Simulation summary

GAM gives Cr3Ir (Pm-3n) a ΔEf of 0.1 eV atom⁻¹.

BLYP predicts that Cs₂RuF₆ (No. 164) has a total magnetic moment per atom of 0.2 μ_B/atom.

DFT-LDA gives Ba₂RhPdSn₄ (No. 38) a density of states within about 0.2 eV of the Fermi energy of 0.458 states/eV per atom.

r²SCAN predicts that PdNi2In (P4/mmm) has a longitudinal wave velocity of the polycrystalline aggregate of 5.021 km s⁻¹, a vt (polycrystal) of 2.564 km s⁻¹ and an elastic-constant Debye temperature TD of 355.8 K.

r²SCAN predicts that HfZrTi2Si8 (Pm) (-1.6% biaxial strain in the (100) plane) has a distance from zirconium to the furthest atom in its first coordination sphere of 2.873 angstrom and a relative change in the (100) interplanar spacing of 1.001 %.

GGA-PBEsol gives Zr₅Al₃ (No. 140) (under uniaxial strain of -1.5% in the [001] direction) a strain energy per atom of 2.354 meV atom⁻¹ and a uniaxial stress σ (positive in tension) of -2.386 GPa.

evGW@r2SCAN gives C₁₄H₁₆Ag₂N₆O₈ (No. 2) a theoretical electronic band gap of 6.1 eV.

Experiment gives ZnMnF6 (LiSbF6 type, R-3) a saturation moment per atom of 0.359 μB (4.2 K, magnetization vs 1/H). vdW-DF-cx predicts that ZnMnF6 (P312) has a total magnetic moment per atom of 0.4 μ_B/atom.

PET-OMat-S (machine-learned potential) predicts that MgGeZnSe₃ (No. 156) has a volume of 21 Å^3/atom.

HSE predicts that Ru₃Ge (No. 194) (remark: without LO-TO splitting) has an ω_max(Γ) of 268 cm⁻¹.

PET-OMat-S (machine-learned potential) predicts that Sc₈SnSi₃N₂ (No. 38) (remark: without LO-TO splitting) has an ω_max(Γ) of 576 cm⁻¹.

r²SCAN gives Nb₁₂MoW₃ (No. 139) ((001) in-plane biaxial strain of -0.5%) a volume of 17 Å^3/atom.

r²SCAN predicts that Ti₂CoPd₂Si₄ (No. 164) (uniaxial ε_[11-20] = +1.6%, ε⊥ = 0) has an average nearest-neighbor distance ⟨dNN⟩ of 2.420 angstrom, a shortest Ti nearest-neighbour distance of 2.349 angstrom and a distance from titanium to the furthest atom in its first coordination sphere of 2.537 angstrom.

Experiment gives SnO2 (P42/mnm) a volume of 11.91 Å³/atom (diffraction). r²SCAN predicts that anatase-type SnO₂ has a volume of 14 Å^3/atom.

HSE gives LaIrSiP (No. 129) a ΔEf of -1.3 eV atom⁻¹.

SOGGA11 predicts that In₄Ga₃As₆Sb (No. 160) (remark: doubtful: it includes the strain energy of another functional's geometry) has a ΔEf of -0.1 eV atom⁻¹.

GGA-PBEsol gives CoRu₂Ni₂ (No. 107) a volume of 12 Å^3/atom.

evGW0@r2SCAN predicts that Bi₃NbO₇ (No. 20) ((010) in-plane biaxial strain of +1.6%) has a theoretical Eg (direct) of 3.126 eV.

PET-MAD-S 1.6 (machine-learned potential) predicts that AgAlHBr3 (P1) has a ΔEf of -0.8 eV atom⁻¹.

HSE06+D3(BJ) predicts that C₁₂Br₈N₄S₂ (No. 12) has a density of states within about 0.4 eV of the Fermi energy of 0.209 states/eV per atom.

r²SCAN gives BaTi₂GaO₆ (No. 8) a volume of 12 Å^3/atom.

GGA-PBEsol predicts that Li₈SnGeO₈ (No. 38) has a volume of 10 Å^3/atom.

r²SCAN gives TiPt₂Al₄ (No. 166) a density of states within about 0.2 eV of the Fermi energy of 0.509 states/eV per atom, a spin polarisation of the electronic states near the Fermi level of 63.43 % and a largest atomic spin magnetic moment of 0.727 Bohr magnetons.

GGA-PBEsol gives MnIr2Ga (Fm-3m) an incompressibility of 257 GPa.